Computed values

[PET-OMat-S (machine-learned potential)] CsRbCd2SbBi (Pmm2), superlattice with 1/1 periodicity: incompressibility = 16 GPa
[r2SCAN] W2IrPt (Pmm2), superlattice with 3/3 periodicity: average distance d_avg from Ir to the 12 nearest atoms = 2.769 Å
[r2SCAN+rVV10] Au3PdIn (P3m1) (remark: doubtful: it includes the strain energy of another functional's geometry): ΔHf = -0.10 eV per atom
[PBEsol] tetragonal Mo2B (I4/mcm): volume per atom = 11.9 Å³ per atom [measured: volume 12.15 Å³/atom (diffraction)]
[LDA] AlNbO4 (Fd-3m): hole effective mass (harmonic mean over directions) = 1.678 m_e
[HSE06] ordered ZnSe0.5S0.5 (P-4m2), superlattice with 1/1 periodicity: CBM effective mass = 0.16 m_e
[r2SCAN] Ta2CoAgCu4 (Pmm2), superlattice with 1/1 periodicity: ΔHf = 0.19 eV per atom
[Stillinger-Weber (force field)] Hg2ZnCdS4 (Cm), 1 + 1 superlattice: Debye temperature (elastic) = 240.4 K
[LDA] BaPdRuGe2 (I-4m2): volume per atom = 20.2 Å³ per atom
[HSE06] CoRu2Sb (P4/mmm) (remark: not the ground state): N(E) within ~0.4 eV of EF = 0.254 states/eV per atom, spin polarization near the Fermi level = -17.41 %, largest on-site spin moment = 2.386 Bohr magnetons
[WC] Pb3SnO (Pm-3m): N(E) within ~0.4 eV of EF = 0.325 states/eV per atom
[PET-OMAD-S (machine-learned potential)] BaPt2Ag2Au (Cccm): Hill shear modulus = 40.97 GPa, aggregate Young's modulus Y (VRH) = 108.6 GPa, max. Γ phonon freq. (computed cell) = 213.3 1/cm, Hill-averaged Poisson ratio = 0.325, polycrystalline longitudinal sound velocity = 3.515 km s⁻¹, transverse elastic wave velocity in the polycrystal = 1.789 km s⁻¹